First-principles data

r2SCAN+D3 predicts that Li3BO3 [P21/c] has a total (electronic + ionic) dielectric constant of 6.5. Measurements on Li3BO3 (P21/c) find a static permittivity of 5 (ceramic, microwave frequency, sintered at 600 C).
PBE+U predicts that ZnWO4 [P2/c] has a total (electronic + ionic) dielectric constant of 20.6. Experiment gives ZnWO4 (P2/c) a static permittivity of 16.6.
DFT (r2SCAN) predicts that CaTe2O5 [P21/c] has a total (electronic + ionic) dielectric constant of 12.8. Measurements on CaTe2O5 (phase not stated) find a static permittivity of 19.3 (ceramic, at 10 GHz).
r2SCAN+U, with HSE06's ε∞ predicts that Ta2NiO6 [P42/mnm] has a total (electronic + ionic) dielectric constant of 29.6. In experiments on Ta2NiO6 (P42/mnm), the static permittivity is 25 (ceramic, microwave frequency).
r2SCAN+rVV10 gives delafossite AlCuO2 [R-3m] a total (electronic + ionic) dielectric constant of 9.0. In the lab, it shows a static permittivity of 9.3 (single crystal, in the basal plane, infrared reflectance and fringe fit).
revPBE predicts that m-GaTe (remark: it relaxed far from the starting structure) has a total (electronic + ionic) dielectric constant of 7.6. Experiment gives it a static permittivity of 10.6 (in the basal plane).
DFT (PBEsol) predicts that tetragonal MoSrO4 has a total (electronic + ionic) dielectric constant of 10.0. As measured, MoSrO4 (I41/a) has a static permittivity of 9.49 (ceramic, microwave frequency).
DFT (LDA) gives wurtzite ZnS [P63mc] a total (electronic + ionic) dielectric constant of 8.6. As measured, ZnS (phase not stated) has a static permittivity of 8.3 (bulk value).
RPBE gives ZnTm2BaO5 [Pnma] a total (electronic + ionic) dielectric constant of 24.9. Experimentally, it has a static permittivity of 16.1 (at 9.9 GHz).
revPBE predicts that ZnBaF4 [Cmc21] has a total (electronic + ionic) dielectric constant of 15.5.
PBE+D3 predicts that Li2B4O7 [I41cd] has a total (electronic + ionic) dielectric constant of 6.7. In experiments on Li2B4O7 (I41cd), the static permittivity is 9.5 (single crystal, (110) cut, <001> propagation SAW substrate).
PBE0 predicts that Ta2CaO6 [Pnma] has a total (electronic + ionic) dielectric constant of 40.5. In experiments on Ta2CaO6 (phase not stated), the static permittivity is 21.2 (ceramic, microwave frequency).
r2SCAN+D3 gives cubic spinel Ga2ZnO4 a total (electronic + ionic) dielectric constant of 10.3. In the lab, Ga2ZnO4 (Fd-3m) shows a static permittivity of 9.8 (spinel, ceramic).
r2SCAN, with HSE06's ε∞ predicts that Ba3NiTa2O9 [P-3m1] has a total (electronic + ionic) dielectric constant of 25.4. Experiment gives it a static permittivity of 23 (perovskite, ceramic, microwave frequency).
revPBE+D3 predicts that scheelite GdLiF4 has a total (electronic + ionic) dielectric constant of 9.0.
DFT (PBE) gives ZnGd2BaO5 [Pnma] a total (electronic + ionic) dielectric constant of 27.0. In the lab, it shows a static permittivity of 17.2 (ceramic, at 9.8 GHz).
hybrid DFT (HSE06) predicts that tetragonal BaO2 has a total (electronic + ionic) dielectric constant of 15.8. In the lab, it shows a static permittivity of 10.7 (C11, at 2 MHz).
DFT (r2SCAN) predicts that alpha-SnSe [Pnma] has a total (electronic + ionic) dielectric constant of 24.9. As measured, it has a static permittivity of 45 (orthorhombic, distorted NaCl).
HSE06+D3 gives chalcopyrite CdGeP2 [I-42d] a total (electronic + ionic) dielectric constant of 11.7. As measured, it has a static permittivity of 12.02 (chalcopyrite).
PBE0 predicts that Y3Ga5O12 [Ia-3d] has a total (electronic + ionic) dielectric constant of 12.5. Measurements on it find a static permittivity of 11.56 (microwave dielectric ceramic).
B3LYP gives zinc-blende ZnSe [F-43m] a total (electronic + ionic) dielectric constant of 9.9. As measured, it has a static permittivity of 9.2 (zincblende).
PBE0 gives rock-salt YbS [Fm-3m] a total (electronic + ionic) dielectric constant of 12.8. Experiment gives YbS (Fm-3m) a static permittivity of 9.6 (77 K).
r2SCAN+D3 gives KNO3 phase II a total (electronic + ionic) dielectric constant of 4.1. In experiments on it, the static permittivity is 5 (293 K).
r2SCAN+rVV10 gives antifluorite Mg2Ge [Fm-3m] a total (electronic + ionic) dielectric constant of 19.3. When it is measured, the static permittivity is 21.7.